Calculated properties

According to PBEsol, rhombohedral Li2NbBiO6 [R3, #146] (+1.5% biaxial strain in the (0001) plane) (remark: doubtful) has a hole eff. mass (directional harmonic avg.) of 2.543 mₑ. According to PBEsol, monoclinic CoAuNi2Ge4 [Pm, #6] has a crystallographic density Dx of 9.728 g/cm³, an average nearest-neighbor distance of 2.360 angstrom, a cell parameter a of 5.438 angstrom, a b of 3.520 angstrom, a lattice parameter c of 5.919 angstrom and a lattice angle β of the conventional cell of 90.55 deg. At the HSE06 level, hexagonal ordered W0.75Mo0.25O2 [P-6m2, #187] shows a calculated minimum direct energy gap of 1.892 eV. According to PBEsol, monoclinic CoCu3 [C2/m, #12] has a cell parameter a of 8.323 angstrom, a b of 2.456 angstrom, a lattice parameter c of 4.393 angstrom, a crystallographic density Dx of 9.345 g/cm³, an average nearest-neighbor distance of 2.456 angstrom and a lattice angle β of the conventional cell of 98.99 deg. At the rev-vdW-DF2 level, hexagonal MoSnTe4 [P-6m2, #187] shows a crystallographic density Dx of 7.146 g/cm³, an average nearest-neighbor distance of 2.912 angstrom, a cell parameter a of 3.619 angstrom, a lattice parameter c of 14.85 angstrom and an avg. NN distance at the Sn site (6 neighbors) of 3.076 angstrom. At the r2SCAN level, hexagonal CaIn2 [P63/mmc, #194] (+2.4% biaxial strain in the (0001) plane) shows a DOS near EF (about ±0.2 eV) of 0.152 states/eV per atom, a strain energy Es of 10.90 meV per atom and a mean in-plane stress (negative in compression) of 2.561 GPa. Experimentally, unstrained Ti3C2Ge (P63/mmc) has a = 3.087 Å (powder, X-ray diffraction) and a density of 5.55 g/cm³ (theoretical density from lattice parameters). At the PBE level, hexagonal Ti3C2Ge [P63/mmc, #194] (+1.2% biaxial strain in the (0001) plane) shows a cell parameter a of 3.134 angstrom, a lattice parameter c of 17.79 angstrom, a crystallographic density Dx of 5.273 g/cm³, an average nearest-neighbor distance of 2.233 angstrom, a shortest C–neighbor distance in the first coordination shell of 2.103 angstrom and a maximum first-shell bond length around carbon of 2.215 angstrom. According to PBE, rhombohedral ordered GaP0.5Sb0.5 [R3m, #160] has a volume per atom of 25.3 A^3/atom. According to PET-MAD-S 1.6 (machine-learned potential), cubic Na2AuSn [F-43m, #216] has an incompressibility of 45 GPa. In the lab, LiInO2 (I41/amd) shows an optical gap of 4.0 eV (from a Tauc plot, at an unstated temperature, by diffuse reflectance, on a powder). At the HSE06@PBE level, tetragonal LiInO2 [I41/amd, #141] (-1.2% biaxial strain in the (001) plane) shows a calculated energy band gap of 3.03 eV. At the PBEsol level, rhombohedral ordered NiGe0.25Si0.75 [R3, #146] (+1% biaxial strain in the (0001) plane) shows a volume per atom of 11.6 A^3/atom. At the r2SCAN level, monoclinic AlW2Mo3 [Pm, #6] (-1% biaxial strain in the (100) plane) shows a cell parameter a of 2.758 angstrom, a b of 4.403 angstrom, a lattice parameter c of 7.627 angstrom, a crystallographic density Dx of 12.24 g/cm³, an average nearest-neighbor distance of 2.677 angstrom and a shortest Mo–neighbor distance in the first coordination shell of 2.663 angstrom. According to PBE0@PBE, monoclinic ordered Mg0.5Cd0.5S5 [C2/m, #12] has a calculated energy band gap of 2.25 eV. According to PBEsol, rhombohedral CsLiNb2Se6 [R32, #155] has a formation energy per atom of -0.73 eV atom⁻¹. According to r2SCAN+rVV10, tetragonal Be3MgO4 [I-42m, #121] has an incompressibility of 195 GPa. According to vdW-DF-C09, HfTi3O8 [Pmmm] (remark: doubtful) has an electron effective mass of 0.90 mₑ.